First-principles data

formula, symmetry, functional, volume [Å³/atom], experimental value
BaPt3Al2, "P6/mmm, hexagonal", r2SCAN, 19.0, -
Sn2Se3, "Pnma, orthorhombic", r²SCAN+rVV10, 27.0, -
SrNp4O12, "C2/m, monoclinic", r2SCAN, 17.2, -
CsYZnBr6, P312, r²SCAN+rVV10, 37.8, -
BaHfIr, "P4/nmm, tetragonal", r2SCAN, 32.4, -
Li3PuO4, "I4/mmm, tetragonal", r2SCAN, 10.3, -
Ca2IrCu3Ge4, P-4m2, r2SCAN, 17.4, -
Ta4Nb5In, "P4/mmm, tetragonal", r2SCAN, 18.4, -
Ac3Al2VO9, "P-3m1, trigonal", r²SCAN+U, 11.9, -
Ca2YCu4Ge4, "Immm, orthorhombic", r2SCAN, 17.8, -
CaZn2(O2)(PO4)2, "Pbcn, orthorhombic", r2SCAN, 13.6, -
NaSeH, "R3m, rhombohedral", r2SCAN, 19.3, -
Mg3Cu4P4, Immm, r2SCAN, 14.6, -
Nb6RhPd, "I4/mmm, tetragonal", r2SCAN, 17.1, -
Y2CoIn8, "P4/mmm, tetragonal", r2SCAN, 22.9, -
RhUS3, "Pnma, orthorhombic", r2SCAN, 18.7, volume 18.34 Å³/atom (diffraction)